[r2SCAN] ScNb4C4H in I4/m: net spin moment = 0.00 μB/atom
[r2SCAN] Cd1 O2 P2 Th2 in P-4m2: computed band gap Eg = 0.63 eV
[r2SCAN] Bi1 La1 Pd2 Sb1 Sc1 in P-4m2: mass per unit volume = 8.18 g/cc, ΔE vs. competing phases = 62 meV atom⁻¹, E_coh = 4.56 eV per atom
[vdW-DF-cx] In1 Te4 Y2 in P3m1: computed band gap Eg = 0.00 eV
[G₀W₀@r²SCAN] antimony tetroxide (SbO2) in Pbcn: G0W0 band narrowing at the Fermi level (r2SCAN starting point) = 0.00 %, occupied bandwidth from G₀W₀ on top of r²SCAN = 12.02 eV, quasiparticle residue ZF at the Fermi surface in G₀W₀ starting from r2SCAN = 0.64
[r²SCAN+rVV10] TaC in P63/mmc: mass per unit volume = 14.39 g/cc, ΔE vs. competing phases = 20 meV atom⁻¹, E_coh = 8.73 eV per atom, DOS at EF = 0.25 per eV per atom [lab value: TaC (NaCl type, Fm-3m): cohesive energy = 8.46 eV per atom; TaC (face-centred cubic, Fm-3m): density = 14.3 g/cm³]
[HSE06] ferroelectric LiNbO3 in R3c: computed minimum direct energy gap = 5.18 eV, computed E_gap with SO coupling = 5.09 eV, mass per unit volume = 4.66 g/cc, ΔE vs. competing phases = -27 meV atom⁻¹ [lab value: smallest direct gap = 4.12 eV (optical absorption), optical gap = 3.7 eV (298 K), density = 4.64 g/cm³ (trigonal 3m, single crystal)]
[r²SCAN+rVV10] B1 Be1 Hf1 in P-6m2: E_form = -0.67 eV per atom